Computed values

## As5GaIn5N [No. 8], +0.75% uniaxial strain along [001]
PET-OMat-S (machine-learned potential) results
cell volume per atom: 26.1 A^3/atom

## delta-niobium nitride
GGA-PBE results
cell volume per atom: 10.9 A^3/atom
observed: volume = 10.47 Å³/atom (diffraction)

## GeO4Ti [No. 65]
GGA-PBE results
cell volume per atom: 10.2 A^3/atom

## Sn3Si2Ge5 [R3m], +1.6% uniaxial strain along [0001]
GGA-PBE results
cell volume per atom: 27.0 A^3/atom

## CoRuSi4 [No. 166]
GGA-PBE results
cell volume per atom: 14.1 A^3/atom

## beta-tin nitride, -4.5% uniaxial strain along [0001]
CHGNet 0.3.0+D3(BJ) (machine-learned potential) results
cell volume per atom: 16.8 A^3/atom

## ordered Ga0.625Al0.375N [No. 8], +1.5% uniaxial strain along [001]
SevenNet-l3i5 (machine-learned potential) results
cell volume per atom: 11.4 A^3/atom

## FHZn [No. 216]
r²SCAN results
cell volume per atom: 9.6 A^3/atom

## rock-salt BaS [Fm-3m]
AM05 results
cell volume per atom: 32.5 A^3/atom
observed: volume = 32.58 Å³/atom (diffraction)

## CuCrS2 (copper chromium disulfide) [No. 160], +3% biaxial strain in the (0001) plane
GGA-PBEsol results
cell volume per atom: 16.3 A^3/atom
observed: unstrained CuCrS2 (R3m): volume = 16.35 Å³/atom (300 K, diffraction)

## WMo3N4 [P3m1], P3m1 order with 6% unlike pairs
PET-OMat-S (machine-learned potential) results
cell volume per atom: 10.1 A^3/atom

## ordered InSb0.75P0.25 [No. 215]
GGA-PBEsol results
cell volume per atom: 32.2 A^3/atom

## MnFeNi6 [P4/mmm], +0.75% biaxial strain in the (001) plane
MEAM (force field) results
cell volume per atom: 11.3 A^3/atom

## HfO8SiZr2 [No. 12]
MS2 results
cell volume per atom: 11.3 A^3/atom

## AuCdEu [No. 62]
PBE+U results
cell volume per atom: 26.3 A^3/atom
observed: volume = 24.91 Å³/atom (diffraction)

## Ge2SiC [R3m]
DFT-LDA results
cell volume per atom: 15.1 A^3/atom

## CdMoO6Te [No. 113], +1.2% biaxial strain in the (001) plane
PBE+D3(BJ) results
cell volume per atom: 14.4 A^3/atom
observed: unstrained CdMoO6Te (P-421m): volume = 14.07 Å³/atom (293 K, diffraction)

## ordered Si0.5Ge0.25Sn0.25 [No. 160]
PET-MAD-S 1.6 (machine-learned potential) results
cell volume per atom: 24.1 A^3/atom

## Fe3MnPd2Pt2 [No. 99]
PET-OMat-S (machine-learned potential) results
cell volume per atom: 14.2 A^3/atom

## ZnO [P63/mmc]
PBE+D3(BJ) results
remark: doubtful
cell volume per atom: 14.0 A^3/atom
observed: ZnO (P63mc): volume = 11.80 Å³/atom (diffraction)

## 2H-AgCoO2 [P63/mmc], +2.25% biaxial strain in the (0001) plane
SevenNet-0 (machine-learned potential) results
cell volume per atom: 11.9 A^3/atom

## GaN3ScY [No. 156]
DFT-LDA results
cell volume per atom: 11.4 A^3/atom

## Ga2AsBi [P3m1], -2% uniaxial strain along [1-100]
SevenNet-0 (machine-learned potential) results
cell volume per atom: 28.0 A^3/atom

## CaSrTi2O6 [Pmm2]
PBE+U results
cell volume per atom: 12.3 A^3/atom